With r2SCAN meta-GGA, we obtain for VS<sub>2</sub> in No. 136 a volume of 17 A^3/atom. With optPBE-vdW, we obtain for Sn<sub>2</sub>TiVC<sub>4</sub> in No. 156 a volume of 15 A^3/atom. With r2SCAN meta-GGA, we obtain for Ge<sub>3</sub>Si<sub>5</sub> in No. 115 ((110) plane strained biaxially by +2.4%) a volume of 22 A^3/atom. Calculations on AuRh in No. 141 with HSE06 hybrid DFT yield a volume of 16 A^3/atom. With GAM, we obtain for SnGe<sub>6</sub>Si in No. 160 a volume of 26 A^3/atom. With HSE06 hybrid DFT, we obtain for NbInO<sub>4</sub> in No. 216 a volume of 29 A^3/atom. In experiments on NbInO4 (P2/c), the volume is 11.96 Å³/atom (diffraction). Calculations on NiSrSeO<sub>6</sub> in No. 149 (P = 2 GPa) with GGA-PBEsol yield a volume of 12 A^3/atom. Calculations on PbRu<sub>2</sub>Cr in No. 166 with SevenNet-l3i5 (machine-learned potential) yield a volume of 16 A^3/atom. With PET-OMat-S (machine-learned potential), we obtain for Al<sub>2</sub>Pt<sub>3</sub>Sr in No. 191 a volume of 19 A^3/atom. As measured, it has a volume of 18.02 Å³/atom (293 K, diffraction). Calculations on C15 Co<sub>2</sub>Nb in No. 227 (uniaxial [111] strain of +1%) with r2SCAN-L yield a volume of 13 A^3/atom. Experimentally, unstrained Co2Nb (Fd-3m) has a volume of 12.95 Å³/atom (diffraction). Calculations on Pt in Fm-3m (+1.5% biaxial strain in the (111) plane) with r2SCAN meta-GGA yield a volume of 15 A^3/atom. Measurements on unstrained Pt (Fm-3m) find a volume of 15.08 Å³/atom (diffraction). With DFT-LDA, we obtain for PtIrW<sub>2</sub> in No. 123 a volume of 15 A^3/atom. With vdW-DF, we obtain for SrO2 in C2/c (at 10 GPa) a volume of 14 A^3/atom. As measured, SrO2 (I4/mmm) at ambient pressure has a volume of 13.76 Å³/atom (diffraction). With GFN1-xTB (tight binding), we obtain for BeTe in No. 136 a volume of 23 A^3/atom. Calculations on Ni<sub>2</sub>TiZrGe<sub>4</sub> in No. 99 with MACE-MPA-0 (machine-learned potential) yield a volume of 16 A^3/atom. With HSE06 hybrid DFT, we obtain for Fe<sub>2</sub>YGeSi in No. 107 (remark: doubtful) a volume of 16 A^3/atom. With EAM (force field), we obtain for Mo3Cu in Immm (remark: doubtful: it relaxed to a cell whose proportions differ from the given one's by over 8%) a volume of 15 A^3/atom. Calculations on BaSnF₆ (barium hexafluorostannate) in #67 with GGA-PBEsol yield a volume of 15 A^3/atom. Calculations on Ga<sub>5</sub>FeHf in No. 123 (uniaxial [100] strain of -2.4%) with PET-OMAD-S (machine-learned potential) yield a volume of 15 A^3/atom. With AM05, we obtain for KLi2VO4 in I-42m a volume of 13 A^3/atom. Calculations on STe<sub>2</sub> in No. 69 with DFT-LDA yield a volume of 28 A^3/atom. With GGA-PBEsol, we obtain for ZrSc<sub>2</sub>In in No. 123 a volume of 22 A^3/atom. With r2SCAN meta-GGA, we obtain for Au<sub>3</sub>O in No. 162 a volume of 16 A^3/atom. With optB88-vdW, we obtain for TiCl<sub>2</sub> in No. 160 a volume of 19 A^3/atom.